DFT results

r²SCAN run on CaCoBO4 (space group Ccc2) finished: largest local magnetic moment (spin contribution) = 2.860 μ_B
PBE+U run on LiMnZrF7 (space group Cmcm) finished: largest local magnetic moment (spin contribution) = 4.690 μ_B
r²SCAN run on orthorhombic Cs2Cr2P2O7 (space group Imm2) finished: largest local magnetic moment (spin contribution) = 2.910 μ_B
optB88-vdW+U run on ZrCuSiAs-type LaMnAsO (space group P4/nmm), at 4 GPa finished: largest local magnetic moment (spin contribution) = 4.205 μ_B [experiment: LaMnAsO (ZrCuSiAs type, P4/nmm) at ambient pressure: ordered moment 3.34 μB (for Mn, neutron scattering)]
PBE run on half-Heusler LuNiBi (space group F-43m), on the lattice of MgNiBi finished: largest local magnetic moment (spin contribution) = 0.000 μ_B
r²SCAN run on Na2ScFeF7 (space group Imma) finished: largest local magnetic moment (spin contribution) = 3.690 μ_B
r²SCAN run on rhombohedral Mn2TiSnO6 (space group R3) finished: largest local magnetic moment (spin contribution) = 4.474 μ_B
LDA run on orthorhombic MnNi (space group Amm2) finished: largest local magnetic moment (spin contribution) = 2.280 μ_B
PBE+U run on orthorhombic MnNi2V3O9 (space group Cmc21) finished: largest local magnetic moment (spin contribution) = 3.880 μ_B
r²SCAN run on CsRb2MnF7 (space group P4/mbm) finished: largest local magnetic moment (spin contribution) = 2.820 μ_B
r2SCANh run on orthorhombic VTaO4 (space group Cmc21) (remark: not the ground state) finished: largest local magnetic moment (spin contribution) = 1.581 μ_B
PBE+U run on hexagonal TlMnBO3 (space group P63/mmc) finished: largest local magnetic moment (spin contribution) = 4.640 μ_B
PBEsol run on LaSc2RuO6 (space group R3), +6.75% shear strain between [0001] and [1-100] finished: largest local magnetic moment (spin contribution) = 0.580 μ_B, energy difference ΔE with respect to the unstrained lattice = 7.824 meV atom⁻¹, stress in shear = 3.045 GPa
r²SCAN run on orthorhombic CaCd2V2O7 (space group Cmc21) finished: largest local magnetic moment (spin contribution) = 0.980 μ_B
PBE+U run on triclinic Sr3Cr2Ge4O14 (space group P1) finished: largest local magnetic moment (spin contribution) = 2.860 μ_B
PBEsol run on FeBO3 (space group R-3c), on the lattice of ScBO3 finished: largest local magnetic moment (spin contribution) = 3.904 μ_B [experiment: unstrained FeBO3 (R-3c): ordered moment 4.7 μB (for Fe, at 77 K)]
PBE+U run on hexagonal Rb3CoNi2F9 (space group P63/mmc) finished: largest local magnetic moment (spin contribution) = 2.770 μ_B
r²SCAN run on FeZn5O6 (space group Cm) finished: largest local magnetic moment (spin contribution) = 3.337 μ_B
PBE run on orthorhombic TiTaNbCo9 (space group Amm2) finished: largest local magnetic moment (spin contribution) = 0.680 μ_B
PBE run on hexagonal SrRh3Co3As4 (space group P-6m2) finished: largest local magnetic moment (spin contribution) = 0.270 μ_B
r²SCAN run on double perovskite Sr2NiMoO6 (space group I4/m), uniaxially strained by +2% along [100] finished: largest local magnetic moment (spin contribution) = 1.673 μ_B [experiment: Sr2NiMoO6 (I4/m): ordered moment 1.88 μB (for Ni, at 20 K, by neutron diffraction, on a powder)]
PBE+U run on Rb3KCr2F12 (space group P-4m2) finished: largest local magnetic moment (spin contribution) = 2.010 μ_B
PBE+D3(BJ) run on hexagonal WTi2ReS8 (space group P-6m2), (0001) plane strained biaxially by +1.6% (remark: doubtful: the cells may be in different spin or electronic states, so their differences needn't come from the stated change) finished: largest local magnetic moment (spin contribution) = 0.056 μ_B, energy difference ΔE with respect to the unstrained lattice = 5.651 meV atom⁻¹
MS2 run on trigonal Mn2Sb2O5 (space group P-3m1) finished: largest local magnetic moment (spin contribution) = 4.488 μ_B